According to HSE06+D3(BJ), Sn3S2Se4 in P3m1 (+1% uniaxial strain along [0001], other dimensions held) has a computed bandgap energy of 1.3 eV. At the HSE level, LaSc₅Al₄ in No. 123 shows a computed bandgap energy of 0.0 eV. At the HSE06+D3(BJ) level, NbO₂ in No. 8 shows a computed bandgap energy of 0.0 eV. When NbO2 (I41/a) is measured, the band gap is 0.88 eV. At the GGA-PBEsol level, Ni₃Al in No. 225 shows a computed bandgap energy of 0.0 eV. When Ni3Al (Cu3Au type, Pm-3m) is measured, the band gap is 0 eV (a metal, no gap). According to HSE, Ce2N2Se in P-3m1 (-1% biaxial strain in the (0001) plane) has a computed bandgap energy of 2.0 eV. According to HSE, Co₂Si in No. 225 (under biaxial strain of +2% in the (001) plane) has a computed bandgap energy of 0.0 eV. Measurements on unstrained Co2Si (Pnma) find a band gap of 0 eV (metallic, no gap). At the DD-r2SCANH level, K2Te in P4/nmm shows a computed bandgap energy of 3.5 eV. At the GGA-PBEsol level, BaS₃ in No. 41 (ε_[010] = -2.4%, uniaxial) shows a computed bandgap energy of 1.0 eV. Measurements on BaS3 (P-421m) find a band gap of 2.51 eV (nanostructure, diffuse reflectance). At the GGA-PBEsol level, SiO₂ in No. 14 (under biaxial strain of +0.75% in the (100) plane) shows a computed bandgap energy of 5.6 eV. As measured, unstrained SiO2 (phase not stated) has a band gap of 9.0 eV (indirect). At the r2SCAN-L level, HfV₂C₂N in No. 156 (with the lattice vectors of HfTi₂C₂N) shows a computed bandgap energy of 0.0 eV. At the BEEF-vdW level, Ta₈ZrNb in No. 2 shows a computed bandgap energy of 0.0 eV. At the DD-r2SCANH level, ScHfTaO₆ in No. 102 shows a computed bandgap energy of 5.8 eV. According to HSE, Cu₂Ag₂Al in No. 139 has a computed bandgap energy of 0.0 eV. At the r²SCAN level, Cd2SnPbGe2P2As2 in P1 shows a computed bandgap energy of 0.0 eV. According to AK13, ordered Hf₀.₇₅Ti₀.₂₅O₂ in No. 12 (under biaxial strain of -2.4% in the (001) plane) has a computed bandgap energy of 3.1 eV. At the r²SCAN level, anti-CdI2-type Ti2O in P-3m1 (+3% shear strain between [11-20] and [1-100]) shows a computed bandgap energy of 0.0 eV. According to HISS, ordered K₂Si₀.₅Ge₀.₅P₂ in No. 23 (ε_[001] = -2%, uniaxial) has a computed bandgap energy of 2.1 eV. According to PBEsol+D3(BJ), MgHg3S2SeTe in Cm (remark: doubtful: it relaxed to a cell whose proportions differ from the given one's by over 8%) has a computed bandgap energy of 0.3 eV. At the GGA-PBEsol level, Pb₂Ti₃O₈ in No. 12 (under biaxial strain of +1.5% in the (010) plane) shows a computed bandgap energy of 1.6 eV. According to BEEF-vdW, WMo2Ru5 in Fmm2 has a computed bandgap energy of 0.0 eV. At the GGA-PBEsol level, BaCd₂O₃ in No. 164 shows a computed bandgap energy of 0.8 eV. At the r²SCAN level, ordered Cd₀.₅Zn₀.₅SiSb₂ in No. 82 shows a computed bandgap energy of 0.7 eV. At the PBE0+SOC level, ordered CsBa₀.₇₅Sr₀.₂₅Bi in No. 121 shows a computed bandgap energy of 1.3 eV. At the r2SCAN+rVV10 level, Cs₂ZrBr₅I in No. 107 (under biaxial strain of -0.8% in the (100) plane) shows a computed bandgap energy of 2.6 eV.